With r²SCAN+rVV10, we obtain for Bi₂S₃ (bismuth sulfide) [R3̄c] an effective mass of electrons of 0.32 mₑ. As measured, Bi2S3 (Pnma) has an electron mass of 0.76 m_e (polycrystal, 3.4e+19 carriers per cm³, 295 K).
Calculations on Al₄PdNiY₂ [Amm2] with r2SCAN meta-GGA yield an average volume per atom of 18.5 Å3/atom.
Calculations on SnLaRbSe₃ [P2₁/m] with r²SCAN+rVV10 yield a size of the La NMR quadrupolar coupling CQ of 21.4 MHz, a highest-frequency La NQR line of 4.48 MHz, an electric field gradient Vzz at Sn of -11.4 ×10²¹ V/m² and an EFG asymmetry parameter η at the Sn site of 0.11.
Calculations on AlMn₂YSr₂O₇ [Ima2] with r²SCAN+U yield an Al–O nearest-neighbor distance of 1.74 Å, a Mn–O nearest-neighbor distance of 2.06 Å, an Y–O nearest-neighbor distance of 2.23 Å and a Sr–O nearest-neighbor distance of 2.46 Å.
Calculations on NiLa₃C₄ [C2/m] with r2SCAN meta-GGA yield an electric field gradient Vzz at Ni of -5.05 ×10²¹ V/m², an EFG asymmetry parameter η at the Ni site of 0.34, a size of the Ni NMR quadrupolar coupling CQ of 19.8 MHz and a highest-frequency Ni NQR line of 10.1 MHz.
Calculations on Hf₃NaCs₄H₂F₁₉ [P2₁/m] with r2SCAN meta-GGA yield a formation enthalpy of -3.48 eV atom⁻¹.
With r2SCAN meta-GGA, we obtain for ZnBa₃Te₂O₉ [P3̄m1] a N_5d(EF) of Ba in states/(eV·Ba atom) of 0.001, a N_3d(EF) of Zn in states/(eV·Zn atom) of 0.002, a N_5s(EF) of Te in states/(eV·Te atom) of 0.035, a N_5p(EF) of Te in states/(eV·Te atom) of 0.010 and a N_2p(EF) of O in states/(eV·O atom) of 0.014.
With r2SCAN meta-GGA, we obtain for AgZr₅Sb₃ [P6₃/mcm] an interband ε2 at 3 eV of 12 and an interband ε2 at 5 eV of 13.
Calculations on GaZr₃N [Cmcm] with r2SCAN meta-GGA yield a perceptual lightness L* of 74, an a* value of 2, a CIELAB b* (+ yellow, − blue) of 2 and a chroma in the CIE L*a*b* colour space of 3.
Calculations on HfTa5C6 [C2/m] with r2SCAN meta-GGA yield a worst-axis resistivity scaling figure of merit ρ0 × λ of 10.2 ×10⁻¹⁶ Ω m².
Calculations on C₅H₁₄Cl₄N₃Sb [P1̄] with r²SCAN+rVV10 yield a bulk modulus B0 of 12 GPa.
With r2SCAN meta-GGA, we obtain for Y₂H₄S [R3̄m] a bulk-to-shear modulus ratio of 1.39, a longitudinal acoustic velocity of 6.47 km s⁻¹, a shear sound velocity of 3.92 km s⁻¹, a mean sound speed of 4.33 km s⁻¹, a ΘD of 565 K and an amorphous limit of the lattice thermal conductivity of 1.5 W/mK.
With r²SCAN+U, we obtain for SnMn₂Sr₂O₈ [C2/m] an effective mass of electrons of 2.40 mₑ.
Calculations on Mo₂CuBa₂F₁₄ [C2/c] with r²SCAN+U yield an electric field gradient Vzz at Ba of -7.71 ×10²¹ V/m², an EFG asymmetry parameter η at the Ba site of 0.52, a size of the Ba NMR quadrupolar coupling CQ of 44.0 MHz, a highest-frequency Ba NQR line of 23.0 MHz, an electric field gradient Vzz at Cu of -13.8 ×10²¹ V/m² and an EFG asymmetry parameter η at the Cu site of 0.15.
Calculations on LaNi [Cmcm] with r2SCAN meta-GGA (remark: metallic, and in good metals electrons carry most of the heat) yield an electronic thermal conductivity LσT at 300 K (Wiedemann–Franz) of 17 W/mK, a bulk-to-shear modulus ratio of 4.11, a longitudinal acoustic velocity of 3.13 km s⁻¹, a shear sound velocity of 1.34 km s⁻¹, a mean sound speed of 1.52 km s⁻¹, a ΘD of 160 K and an amorphous limit of the lattice thermal conductivity of 0.40 W/mK. As measured, it has a Debye temperature of 166 K (CrB type, from Bloch-Grüneisen fit to resistivity, Bloch-Grüneisen resistivity fit).
Calculations on Cu₃Sc₃GeSi₂ [P6̄2m] with r2SCAN meta-GGA yield a C11 of 203 GPa, a C12 of 56.6 GPa, a C13 of 80.1 GPa, a C33 of 215 GPa and a C44 of 97.0 GPa.